Computed values

## low quartz (SiO2)
non-SCC DFTB (tight binding) results
V/N: 12.3 Å³/atom
experimental value: volume = 12.54 Å³/atom (diffraction)

## ordered Sc0.5Al0.5N [P-4m2, no. 115], (100) plane strained biaxially by -0.75%
PBEsol results
V/N: 12.2 Å³/atom

## γ-CuBr
PBE results
V/N: 24.1 Å³/atom
experimental value: volume = 23.03 Å³/atom (diffraction)

## B2AsSb [R3m, no. 160]
LDA results
V/N: 15.4 Å³/atom

## cubic BAs [F-43m], -1.2% biaxial strain in the (001) plane
PBE+D3 results
V/N: 13.5 Å³/atom
experimental value: unstrained BAs (F-43m): volume = 13.63 Å³/atom (diffraction)

## β-AlLi [Fd-3m, no. 227], under an applied pressure of 10 GPa
LDA results
V/N: 13.3 Å³/atom

## AlCu [P2/m, no. 10]
r2SCAN results
V/N: 13.2 Å³/atom
experimental value: AlCu (C2/m): volume = 14.03 Å³/atom (diffraction)

## ScIn2N3 [P-3m1, no. 164]
PET-OMAD-S (machine-learned potential) results
V/N: 12.1 Å³/atom

## c-BN, (110) plane strained biaxially by -3%
WC results
V/N: 5.6 Å³/atom
experimental value: unstrained BN (F-43m): volume = 5.91 Å³/atom (diffraction)

## purple plague (AuAl2) [Fm-3m], +0.8% biaxial strain in the (110) plane
EAM (force field) results
V/N: 19.2 Å³/atom
experimental value: unstrained AuAl2 (Fm-3m): volume = 18.00 Å³/atom (diffraction)

## Cd2SrAs2 [C2/m, no. 12]
PBE results
V/N: 26.4 Å³/atom

## α-Sn [Fd-3m, no. 227], (001) plane strained biaxially by -3%
r2SCAN results
V/N: 34.3 Å³/atom
experimental value: unstrained Sn (Fd-3m): volume = 34.19 Å³/atom (diffraction)

## WRuN [P4/nmm, no. 129]
PET-MAD-S 1.6 (machine-learned potential) results
V/N: 11.5 Å³/atom

## MoPt [Pmma]
PET-OMat-S (machine-learned potential) results
V/N: 15.4 Å³/atom

## ordered In0.5Al0.5N [R-3m, no. 166]
LDA results
V/N: 10.2 Å³/atom

## B3NP2 [Imm2, no. 44]
PBEsol results
V/N: 9.5 Å³/atom